First-principles data

At the r2SCAN+rVV10 level, BaYAgSe3 (Cmcm) shows a magnetic moment of 0.00 μB per atom.

According to r2SCAN, CuCdF4 (I4/mcm) has a shear modulus of 37 GPa and a Young's modulus of 98 GPa.

According to r2SCAN, SrGe3 (I4/mmm) has a bulk modulus of 50 GPa.

At the r2SCAN level, LuTaC2 (R-3m) shows a shear modulus of 183 GPa and a Young's modulus of 434 GPa.

According to r2SCAN, HgAs2O6 (P-31m) has a bulk modulus of 146 GPa.

At the r2SCAN level, a (102)-oriented surface of AgZn2AlS4 (I-42m) shows a surface energy of 0.56 J/m².

At the r2SCAN level, ordered Mg0.75Zn0.25O (Cm) shows a formation energy of -2.56 eV per atom.

According to HSE06, Ho3ScO6 (R-3) (remark: 4f levels left out) has a calculated band gap of 6.09 eV.

According to r2SCAN, WIr2 (Pnma) has a shear modulus of 209 GPa and a Young's modulus of 527 GPa.

According to r2SCAN, half-Heusler YNiSb has a magnetic moment of 0.00 μB per atom.

According to r2SCAN+rVV10, Cr3SeI4Cl3 (P3m1) has a volume of 28.3 Å³ per atom.

At the HSE06 level, dirubidium tetrathiomolybdate (Rb2MoS4) (Pnma) shows a calculated band gap of 2.29 eV.

At the r2SCAN+rVV10 level, a (010)-oriented surface of Ca2BiO2(AsO4) (Cmc2_1) shows an ionization energy of 7.25 eV.

According to r2SCAN, ZrMn6GaGe5 (P-6m2) has a largest atomic moment of 2.46 μB, a magnetisation of 0.00 T, a size of the spin polarisation at Fermi level of 0.00 % and a lead of parallel spins over the best other order of -5 meV per magnetic atom.

At the HSE06 level, Sc2(SeO3)(SeO4)(TeO3) (P2_1/c) shows a calculated band gap of 5.38 eV.

At the r2SCAN+rVV10 level, a (001)-oriented surface of AgTe5 (Cmcm) shows a work function of 5.05 eV.

According to r2SCAN, the (111) surface of MgCd (Pmma) has a work function of 3.93 eV.

According to r2SCAN+rVV10, Pb7Bi4Se13 (C2/m) has a magnetic moment of 0.00 μB per atom.

At the a second structure type level, LiPtBi (F-43m) (type: PbFCl) shows a change of volume to the PbFCl-type form of -11 % and a calculated change of the functional's gap to the PbFCl-type form of 0.00 eV.

According to r2SCAN, L21 Ru2FeSn has a largest atomic moment of 3.35 μB, a magnetisation of 0.86 T and a size of the spin polarisation at Fermi level of 8 %. As measured, it has an ordered moment of 3.16 μB (for Fe, 15 K, neutron powder diffraction) and a saturation moment per atom of 0.825 μB (Heusler, 77 K, in a field of 7 kOe).

At the r2SCAN level, Cr3S4-type FeTi2S4 (C2/m) shows a calculated band gap of 0.00 eV.

According to r2SCAN, Y3InN2 (P6_3/mmc) has a formation energy of -1.47 eV per atom.

At the r2SCAN level, Fe2Co5Si (P4/mmm) shows a density of 8.14 g/cm³, an energy above competing phases of 35 meV/atom, a cohesive energy of 4.93 eV/atom and a states at Fermi level of 0.69 per eV per atom.

According to r2SCAN+rVV10, manganese selenophosphate (MnPSe3) (R-3) has a largest atomic moment of 4.38 μB, a magnetisation of 0.00 T and a lead of parallel spins over the best other order of -45 meV per magnetic atom. In the lab, it shows an ordered moment of 3.6 μB (for Mn, 1.5 K, neutron powder diffraction).

According to r2SCAN, a (121)-oriented surface of YCoNi (Imma) has a work function of 3.38 eV.

At the r2SCAN level, Na2RuO3 (C2/m) shows a volume of 11.1 Å³ per atom. Experimentally, Na2RuO3 (C2/c) has a volume of 11.30 Å³/atom (diffraction).

According to r2SCAN, NaZnP (P4/nmm) has a volume of 18.6 Å³ per atom.

At the r2SCAN+rVV10 level, SiPo (R3m) shows a volume of 27.5 Å³ per atom.

At the r2SCAN+rVV10 level, Mg6Ge2Si (Immm) shows a volume of 21.2 Å³ per atom.

According to r2SCAN, La3Rh2In3 (C2/m) has a density of 7.68 g/cm³, an energy above competing phases of -2 meV/atom, a cohesive energy of 4.53 eV/atom and a states at Fermi level of 0.49 per eV per atom.

According to the RPA on formation and cohesion (on r2SCAN's orbitals), Ta2V3Si (P6_3/mmc) has a formation energy by the RPA of -0.32 eV per atom.

At the r2SCAN level, a (21-30)-oriented surface of ZrCo6Ge6 (P6/mmm) (without spin polarization) shows a surface energy of 1.88 J/m².